Simulation summary

TiCo2In [Fm-3m] | MS2 | average volume per atom: 13.7 Å³/atom
BaLaRu2Ge2 [P4mm] | PBEsol | average volume per atom: 23.6 Å³/atom
Cd2STe [R3m] | r2SCAN | average volume per atom: 30.1 Å³/atom
CdI2-type HfS2 | PET-OMAD-S+D3(BJ) (machine-learned potential) | average volume per atom: 20.3 Å³/atom
TiNb2Ru2N5 [P3m1] | r2SCAN | average volume per atom: 10.5 Å³/atom
Zr2N2O [I4/mmm] | PBEsol | average volume per atom: 17.5 Å³/atom
V8Pd [I4/mmm] | r2SCAN | average volume per atom: 13.4 Å³/atom
Pt2Rh [I4/mmm] | HSE06 | average volume per atom: 14.6 Å³/atom
NaO2Cl [C2/c] | r2SCAN | average volume per atom: 14.7 Å³/atom
bulk Janus 3R-MoSSe, at 2 GPa | PET-OMat-S+D3(BJ) (machine-learned potential) | average volume per atom: 17.8 Å³/atom
HfPtSi [P63mc] | optB88-vdW | average volume per atom: 17.1 Å³/atom [measured: HfPtSi (Pnma): volume 15.91 Å³/atom (diffraction)]
Ti2IrRhSb2 [P-4m2] | LDA | average volume per atom: 18.4 Å³/atom
Na2HgBr2Cl2 [Cmmm] | PBEsol | average volume per atom: 26.7 Å³/atom
LaBN2 [R-3m], -2.25% biaxial strain in the (10-10) plane | r2SCAN | average volume per atom: 16.3 Å³/atom [measured: unstrained LaBN2 (P-1): volume 12.64 Å³/atom (diffraction)]
TiNb2CN2 [P-3m1] | HSE06 | average volume per atom: 10.3 Å³/atom
VZnGa2 [P4/mmm] | r2SCAN | average volume per atom: 14.2 Å³/atom
Nb3CuAu2Zn6 [Cmmm], -1.2% uniaxial strain along [010] | HISS+SOC | average volume per atom: 15.3 Å³/atom
B6N5As [Pmm2] | GFN1-xTB (tight binding) | average volume per atom: 7.0 Å³/atom
MoN2 [P-6m2], +0.75% biaxial strain in the (0001) plane | MACE-MPA-0+D3(BJ) (machine-learned potential) | average volume per atom: 9.4 Å³/atom
K2Li3I5 [C2/m] | PBEsol | average volume per atom: 33.3 Å³/atom
CuAgZnGeS4 [I-4] | PET-OMAD-S (machine-learned potential) | average volume per atom: 19.5 Å³/atom
MgHg4SeTe4 [Imm2] | LDA | average volume per atom: 32.4 Å³/atom
Cs2MgPbSe2S2 [C2] | PBEsol | average volume per atom: 30.9 Å³/atom
YNbO4 [C2/m] | r2SCAN | average volume per atom: 15.3 Å³/atom [measured: YNbO4 (C2/c): volume 12.36 Å³/atom (diffraction)]